Calculated properties

crystal & symmetry & system & method & remark & volume [Å³/atom] & measured \\
\hline
Cu1 Mo2 Nb1 Ru2 & P4mm & - & PET-OMat-S (machine-learned potential) & - & 14.9 & - \\
Ga2 Ge1 O5 & Cmcm & - & MACE-MPA-0 (machine-learned potential) & - & 11.1 & - \\
Ba1 N2 Zr1 & P4/nmm & - & PET-OMat-S (machine-learned potential) & - & 18.6 & - \\
Ni5 Pt1 & P6̄m2 & (0001) plane strained biaxially by -0.75% & r²SCAN & - & 11.6 & - \\
As1 Bi3 Nb2 Ta2 & Pmm2 & - & HSEsol & - & 20.8 & - \\
Nb1 Pt3 & Pm3̄m & (001) plane strained biaxially by +0.5% & r2SCAN+SOC & - & 15.7 & unstrained Nb1 Pt3 (P21/m): volume 15.35 Å³/atom (diffraction) \\
Ga4 N1 P2 Sb1 & P3m1 & [11̄00] axis strained uniaxially by +2% & MACE-MPA-0 (machine-learned potential) & - & 20.5 & - \\
Co4CdInGe4 & C2/m & - & PET-OMat-S (machine-learned potential) & - & 15.5 & - \\
H1 Li1 Se1 & R3m & - & r²SCAN & doubtful: it relaxed to a cell whose proportions differ from the given one's by over 8% & 18.6 & - \\
Ag1 F6 Ge1 Tl1 & P312 & - & r2SCAN+SOC & - & 17.8 & - \\
La2RuAg & P21/m & - & r²SCAN & - & 26.5 & - \\
La1 Lu1 S2 & R3̄m & - & HISS & - & 22.2 & - \\
Hf1 Mg1 N4 Sc2 & P2/m & - & HISS+SOC & - & 11.1 & - \\
Nb8 Ta1 W3 & C2/m & - & SevenNet-l3i5 (machine-learned potential) & - & 17.9 & - \\
Nb6 Pt1 Ti1 & Pm3̄ & - & r²SCAN & - & 17.6 & - \\
Cs1 Ga1 Mg2 Se4 & I4̄2m & - & TM & - & 27.8 & - \\
B3 N2 P1 & Imm2 & (100) plane strained biaxially by -0.5% & r²SCAN & - & 7.7 & - \\
Al2 Cd1 I8 Zn1 & P1 & - & rVV10 & - & 38.3 & - \\
Au1 Ge2 In1 O6 & R3 & - & SevenNet-0 (machine-learned potential) & - & 11.4 & - \\
AuCu4In & F-43m & - & SevenNet-0 (machine-learned potential) & - & 14.4 & - \\
Sn4PbSe5 & I4/m & - & HSE06 & - & 27.6 & - \\
ordered Hf₀.₇₅Zr₀.₂₅N & P4/mmm & - & optB88-vdW & - & 11.8 & - \\
Mg2V2Zr & I4/mmm & - & PBEsol & not the ground state; doubtful & 17.7 & - \\
Al1 As3 Ga3 P1 & Pmm2 & - & PET-OMAD-S (machine-learned potential) & - & 22.1 & - \\
CaAl2C2 & P-3m1 & at 4 GPa & PBEsol & - & 12.5 & - \\
Ag1 B1 Ti1 & Cmcm & - & BEEF-vdW & - & 13.0 & - \\
chalcopyrite CdGeAs₂ & - & [110] axis strained uniaxially by -3% & AM05 & - & 25.0 & - \\
Nb1 Sn2 Ta2 & P4/mbm & - & r²SCAN & - & 19.7 & - \\
TaNiGe & P63mc & - & r²SCAN & - & 14.4 & - \\
Ru1 Ta2 & P3̄m1 & - & SCAN & - & 16.0 & - \\
NbMoIr2Al4 & P-4m2 & - & PBEsol & - & 15.0 & - \\
In1 K1 S3 & Cmc2₁ & - & PBEsol & - & 24.9 & - \\